Calculated properties

At the DFT-r2SCAN level, MgCd2ZnSb4 in P21 shows a net magnetic moment of 0.00 μB/atom. At the Boltzmann equation in r2SCAN+D4 level, rhombohedral Sb2Te3 in R-3m shows a share of the lattice thermal conductivity that is tunnelling between modes at 300 K by the Boltzmann equation in r2SCAN of 11.00 %, a mean lattice thermal conductivity at 300 K by the Boltzmann equation in r2SCAN of 1.49 W/(m K), a mean width of the phonons, as a share of their frequency, at 300 K by the Boltzmann equation in r2SCAN of 3.60 %, a lattice thermal conductivity in its worst direction at 300 K by the Boltzmann equation in r2SCAN of 0.61 W/(m K) and a ratio of the best direction's lattice thermal conductivity to the worst's at 300 K by the Boltzmann equation in r2SCAN of 3.18. In experiments on it, the thermal conductivity is 2.5 W/(m K). At the DFT-r2SCAN level, Bi3InCuPt4 in P-6m2, hexagonal shows a net magnetic moment of 0.00 μB/atom. At the DFT-r2SCAN level, La2W2O9 in I213 shows a bulk modulus of 130 GPa. According to DFT-r2SCAN, Gd2O3 in Ia-3, cubic has a volume of 15.8 Å³/atom. When it is measured, the volume is 15.80 Å³/atom (293 K, diffraction). According to r2SCAN, for the best-conducting or the mean polarisation, Tb12P3Se10 in R3, rhombohedral (wavelength: 555, thickness: 200) has an energy of the lowest plasmon for the best-conducting or the mean polarisation of 1.99 eV. According to DFT-r2SCAN, Be2Zr5ScB10 in Amm2, orthorhombic has a volume of 10.7 Å³/atom. At the DFT-PBEsol level, Ta2Nb2V7Ge in P-3m1 shows a bulk modulus of 204 GPa. At the r2SCAN+rVV10 level, OsK2O4 in Amm2, orthorhombic shows a volume of 15.6 Å³/atom. At the HSE06, with a core hole and no reference level, Hf6Al6Ga6ScLa6Ca6SbO48 in R-3, rhombohedral (element: O) shows a mean O 1s binding energy with a core hole in HSE06 of 528.91 eV. At the r2SCAN+rVV10 level, In4O6F in P-43m shows a density of 6.93 g/cm³, an energy above competing phases of 350 meV/atom, a cohesive energy of 4.20 eV/atom and a states at Fermi level of 0.35 per eV per atom. At the HSE06 with independent particles level, Mn2CdPb2Se3Br4 in C2/m, monoclinic (wavelength: 193) shows an absorption coefficient at 193 nm on HSE06's bands of 123.39 per μm, an electronic permittivity by independent particles on HSE06's bands of 6.15 and a Abbe number on HSE06's bands of 10.9. According to DFT-r2SCAN, Nb2CuHS4 in Pmma, orthorhombic has a volume of 18.0 Å³/atom. At the DFT-r2SCAN level, Ti5ScN6 in C2/m, monoclinic shows a shear modulus of 196 GPa and a Young's modulus of 476 GPa. At the DFT-r2SCAN level, NiCo8Fe4Mn3 in Pm-3m, cubic shows a bulk modulus of 196 GPa. According to r2SCAN+U, ζ-V2O5 has a Debye mean of the sound speeds of 3.50 km/s, a highest sound speed in any direction of 8.66 km/s, a lowest sound speed in any direction of 2.37 km/s, an acoustic impedance of a polycrystal of 19.9 MRayl and a least lattice thermal conductivity at 300 K by Cahill's model of 1.10 W/(m K). According to DFT-r2SCAN, NiSmB4 in Pbam, orthorhombic has a shear modulus of 145 GPa and a Young's modulus of 349 GPa. According to DFT-r2SCAN, Nb7BaO9 in P4/mmm, tetragonal has a volume of 12.9 Å³/atom. As measured, Nb7BaO9 (P4/mmm) has a volume of 12.86 Å³/atom (diffraction). According to DFT-HSE06, CaBeSiO4 in Cc has a theoretical band gap of 6.74 eV. According to r2SCAN, with independent particles, ordered ReGe0.5Si0.5 in P-6m2, hexagonal has a film's extinction coefficient k at 193 nm of 2.41, a film's refractive index n at 193 nm of 2.60 and a thickness for an optical density of 3 at 193 nm of 42 nm. At the DFT-r2SCAN level, Cd2YNaTe4 in P-3m1, trigonal shows an electronic permittivity by r2SCAN of 6.94. According to DFT-r2SCAN, Ti6C5 in C2/m, monoclinic has a net magnetic moment of 0.00 μB/atom. At the Meep, on r2SCAN+rVV10 with the gap of HSE06 level, HgAsO2 in P21/c, monoclinic shows a wire-grid extinction ratio at 193 nm of 27.5 dB and a wire-grid transmittance at 193 nm of 28 %. According to optB86b-vdW, SnC2NH8I3 in P1 has a formation energy of -0.32 eV/atom.